Simulation summary

| Formula | Space group | Case | Method | Remark | Result | measured |
|---|---|---|---|---|---|---|
| orthorhombic LaO3Ti | - | - | r²SCAN | - | atomic volume 12 Å³ per atom | volume = 12.52 Å³/atom (diffraction) |
| AuI4Rb2 | No. 123 | - | r²SCAN | - | formation energy from the elements -1.0 eV atom⁻¹ | - |
| Cl2Hg | No. 62 | - | HSE06 | - | calculated minimum direct energy gap 4.11 eV | band gap = 4.4 eV |
| PbS2 | No. 186 | - | optB88-vdW | - | formation energy from the elements 0.0 eV atom⁻¹ | - |
| B4Mg | No. 62 | - | HSE06 | - | magnetization M 0.0 μB/atom | - |
| Th2S3-type O3Ti2 | - | - | r²SCAN | - | K_0 258 GPa | bulk modulus = 258.3 GPa (powder, synchrotron X-ray diffraction under pressure) |
| N5Sr2W2 | No. 46 | - | HSE06 | - | calculated band-gap energy 0.0 eV | - |
| zinc-blende GaP | F-43m | - | r²SCAN | - | max. principal κ_L (300 K, BTE, r2SCAN) 102.25 W/(m·K) | - |
| HgInPSe | No. 160 | - | r²SCAN | - | density ρ 6.45 g/cc; E_hull (compound itself excluded from the hull) 23 meV/atom; cohesive energy of the solid 2.53 eV atom⁻¹ | - |
| MoO3Y | No. 62 | - | r2SCAN+U+rVV10 | - | largest local moment 1.66 μB; saturation magnetization 0.00 T; min(E_non-FM) − E_FM -64 meV per magnetic atom | - |
| (211) Ta5W4 surface | No. 139 | - | r²SCAN | - | surface energy γ 3.3 J/m^2 | - |
| La2OSe2 | No. 14 | - | AMSET without the carriers' screening of phonons (r2SCAN's bands fitted to HSE06's, with spin-orbit coupling) | - | relative contribution of polar optical phonons to hole scattering in the pure crystal at 600 K 96 %; AMSET p-type PF_best/PF_worst at 600 K and the optimal doping for the best axis 11.8; peak thermoelectric power factor (PF) for holes along the most favorable axis calculated with AMSET at 600 K 4.9 μW/(cm K²); p-type conductivity at p = 10¹⁹ cm⁻³ and 600 K (AMSET) 4 S/cm; hole mobility at p = 10¹⁹ cm⁻³ and 600 K (AMSET) 2 cm2/V·s | - |
| AsCdPSi | No. 24 | - | r²SCAN | - | atomic volume 22 Å³ per atom | - |
| Cr4InS8 | No. 216 | - | r²SCAN | - | density ρ 3.77 g/cc; E_hull (compound itself excluded from the hull) 20 meV/atom; cohesive energy of the solid 4.01 eV atom⁻¹; density of states at the Fermi level 0.76 per eV per atom | - |
| GeHgN2 | No. 33 | - | r2SCANh | - | formation energy from the elements 0.3 eV atom⁻¹ | - |
| Ag3PbF6 | R-3 | - | r²SCAN | - | formation energy from the elements -1.6 eV atom⁻¹ | - |
| Al5As3S3 | No. 25 | - | an optimally tuned hybrid (PBE-based, with a spin-orbit correction) | - | min. direct gap minus E_g (optimally tuned hybrid DFT) 0.00 eV | - |
| Ge4TeTh5 | No. 71 | - | r2SCAN+rVV10 | - | K_0 92 GPa | - |
| La2Pt3Si | No. 11 | - | r²SCAN | - | density ρ 11.46 g/cc; E_hull (compound itself excluded from the hull) 53 meV/atom; cohesive energy of the solid 6.11 eV atom⁻¹; density of states at the Fermi level 0.53 per eV per atom | - |
| (11-22) Au4SrZn6 surface | No. 187 | - | r²SCAN | - | work function φ 3.7 eV | - |
| As2Ba2Cd | No. 36 | - | r²SCAN | - | atomic volume 33 Å³ per atom | volume = 32.18 Å³/atom (150 K, diffraction) |
| (331) MnSe4Zn3 surface | No. 215 | - | r2SCAN+rVV10 | - | surface energy γ 0.7 J/m^2 | - |
| (210) pyrite-type NiS2 surface | No. 205 | - | r²SCAN | - | surface energy γ 0.8 J/m^2 | - |
| AsBa2CdP | No. 36 | wavelength: 589 | HSE06 with independent particles | - | HSE06 high-frequency dielectric constant in the independent-particle approximation 8.57 | - |
| CsF4IO | No. 62 | - | r2SCAN+rVV10 | - | atomic volume 19 Å³ per atom | volume = 20.71 Å³/atom (diffraction) |
| BMn6Si2 | No. 189 | - | r²SCAN | - | K_0 136 GPa | - |
| zinc-blende AlSb | - | - | DD-RSH-CAM with spin-orbit coupling | - | calculated band-gap energy 1.6 eV | band gap = 1.63 eV (300 K) |
| InV2O5 | Cmcm | - | Boltzmann equation in r2SCAN | without scattering by electrons or spins; metallic, and in good metals electrons carry most of the heat; the lattice part leaves out scattering by electrons, so may be too high | κ_L,max/κ_L,min (r2SCAN, 300 K) 1.42; r2SCAN phonon thermal conductivity κ_ph in the direction of poorest heat conduction at 300 K 3.74 W/(m·K); BTE-calculated mean phonon thermal conductivity κ_ph at 300 K using the r²SCAN functional 4.48 W/(m·K) | - |
| Hf6N | P-31m | - | the Boltzmann equation for a metal (r2SCAN, scaled by Ziman's formula, with PBEsol's spin-orbit correction) | - | electrical resistivity due to phonon scattering at 77 K in the Ziman approximation, using r2SCAN with any correction for spin-orbit interaction 15.77 uOhm cm | - |
| O5Ru2 | No. 15 | - | r²SCAN | - | atomic volume 11 Å³ per atom | - |
| Y3GaO6 | Cmc21 | - | Boltzmann equation in r2SCAN | - | fraction of the phonon thermal conductivity carried by interband tunneling at 300 K (r2SCAN BTE) 8.00 %; anisotropy factor κ_lat(max)/κ_lat(min) at T = 300 K from the BTE with the r2SCAN meta-GGA 1.66; lattice thermal conductivity along the least conductive direction at 300 K (BTE, r2SCAN) 4.37 W/(m·K); mean phonon Γ/ω at 300 K (r2SCAN BTE) 1.80 %; lattice thermal conductivity (κ_xx + κ_yy + κ_zz)/3 at 300 K in r2SCAN 5.73 W/(m·K) | - |
| BiLa3O6 | No. 148 | - | r²SCAN | - | K_0 120 GPa | - |